Computed values

Formula, Space group, Case, Theory, Remark, Result, observed
orthorhombic O5Ta2, Pbam, [010]–[100] shear strain: +1.12%, PBE, doubtful, hole effective mass m_h* harmonically averaged over directions 4.814 m₀, -
CdMnCl4, -, sheet, r2SCAN, -, net magnetization 0.83 μB per atom, -
rhombohedral CGe4PbSi4, R3m, at a pressure of 4 GPa, PBE+rVV10L, -, average volume per atom 19.7 A^3/atom, -
trigonal Ga3Ni2, P-3m1, -, PBE, -, DOS near E_F (about ±0.2 eV) 0.289 states/eV per atom; orientationally averaged unscreened plasma frequency 5.292 eV; free-carrier plasma energy in the ab plane 5.684 eV; c-axis Drude plasma frequency 4.406 eV; directionally averaged resistivity–mean free path product 13.39 10⁻¹⁶ Ω m²; in-plane ρ_0 × λ (⊥ c) 11.78 10⁻¹⁶ Ω m², -
Zn4S3Se, P3m1, -, PBEsol, -, a 3.832 Å; lattice parameter c 12.59 Å; density ρ 4.529 g/cm^3; average nearest-neighbor distance 2.334 Å, -
trigonal ordered Mg0.5Zn0.5Se, P3m1, +2.25% uniaxial strain parallel to [11-20], PBE, -, a 4.141 Å; lattice parameter c 6.754 Å; density ρ 4.037 g/cm^3; average nearest-neighbor distance 2.513 Å; shortest bond length from Zn to its first coordination sphere 2.487 Å; largest Zn–ligand distance in the first coordination shell 2.543 Å, -
zinc-blende BiGa, -, in the unit cell of GaSb, vdW-DF-C09, -, DOS near E_F (about ±0.2 eV) 0.062 states/eV per atom, -
In5AlN6, R3, -, r2SCAN, -, m_e* 0.08 m₀, -
K3NaCr2O8, P-3m1, at 3 GPa, PBE, without LO-TO splitting, ω_max(Γ) 977 cm^-1, "K3NaCr2O8 (P-3m1) at ambient pressure: highest zone-centre phonon = 943.5 cm⁻¹ (powder, 297 K, infrared absorption)"
olivine FeMgO4Si, -, -, PBE+U, -, a 10.51 Å; length of lattice vector b 6.137 Å; lattice parameter c 4.808 Å, -
ZrTiSi2, Pmn21, "-4.5% uniaxial strain along [010], other dimensions held", PBEsol, -, strain energy per atom 26.03 meV atom⁻¹; uniaxial normal stress (compression negative) -11.96 GPa, -
GaAlSb2, R3m, -, PBE+D3, -, average volume per atom 29.7 A^3/atom, -